Computed values

## CsKPdI2Cl2 (P2/m)
PBEsol results
volume: 36.0 Å³ per atom

## tetragonal MoZrCrRu (No. 99)
OFR2 results
volume: 15.2 Å³ per atom

## Zn2Ge2P3Sb (C2), -3.6% uniaxial strain along [010]
PET-MAD-S 1.6 (machine-learned potential) results
volume: 21.5 Å³ per atom

## MnCo2Al (Fm-3m)
MACE-MPA-0 (machine-learned potential) results
volume: 11.7 Å³ per atom

## tetragonal ordered Si0.5Ge0.5S2 (No. 88)
MACE-MPA-0+D3(BJ) (machine-learned potential) results
volume: 21.3 Å³ per atom

## Sn4Si3C (P3m1), +1.5% biaxial strain in the (0001) plane
MACE-MPA-0 (machine-learned potential) results
volume: 25.2 Å³ per atom

## trigonal HfNbSe2Te2 (No. 164)
optB88-vdW results
volume: 26.4 Å³ per atom

## cubic IrPTe (No. 198)
LDA results
volume: 17.8 Å³ per atom

## cubic HfNbF6 (No. 225)
SevenNet-l3i5 (machine-learned potential) results
volume: 18.9 Å³ per atom

## monoclinic V2NbC2 (No. 15)
PET-OMat-S (machine-learned potential) results
volume: 11.4 Å³ per atom

## triclinic Pt2SnPdSe8 (No. 2)
HSE06+D3(BJ) results
volume: 20.3 Å³ per atom

## orthorhombic Sc3As2S (No. 71), under biaxial strain of -1% in the (100) plane
PBEsol results
volume: 18.6 Å³ per atom

## Si7C (Pmm2), -1.2% uniaxial strain along [010]
GFN1-xTB (tight binding) results
volume: 18.7 Å³ per atom

## rhombohedral Ba2CoGa (No. 160)
HSE06 results
volume: 35.7 Å³ per atom

## orthorhombic Hf3MoSi2 (No. 65)
HSE06 results
volume: 17.5 Å³ per atom

## triclinic Nb4W (No. 2)
HSE12s results
volume: 17.3 Å³ per atom

## rhombohedral ordered Si2.5Ge1.5C (No. 160), external pressure of 6 GPa
r2SCAN results
volume: 15.7 Å³ per atom

## AgCuZnSiSe4 (I-4)
AM05 results
volume: 22.3 Å³ per atom

## rhombohedral Sb2Se2Te (No. 166), external pressure of 3 GPa
r2SCAN+D4 results
volume: 27.0 Å³ per atom
expt.: Sb2Se2Te (R3m) at ambient pressure: volume = 28.79 Å³/atom (diffraction)

## monoclinic GaAl3As2BiSb (No. 8)
r2SCAN results
volume: 26.6 Å³ per atom

## trigonal K3YV2O8 (No. 164)
BEEF-vdW results
volume: 17.3 Å³ per atom
expt.: volume = 16.37 Å³/atom (293 K, diffraction)

## trigonal Ge5Sn (No. 156)
WC results
volume: 25.4 Å³ per atom

## D022 niobium trialuminide
r2SCAN results
volume: 15.7 Å³ per atom

## rhombohedral La2S3 (lanthanum sulfide) (No. 167)
HSE06 results
volume: 29.6 Å³ per atom
expt.: La2S3 (Pnma): volume = 25.78 Å³/atom (diffraction)